compound  space group  system  method  volume [Å³ per atom]  expt.
Nb3Au  Pm-3n  -1.5% biaxial strain in the (111) plane  DFT (LDA)  17.0  unstrained Nb3Au (Pm-3n): volume = 17.56 Å³/atom (diffraction)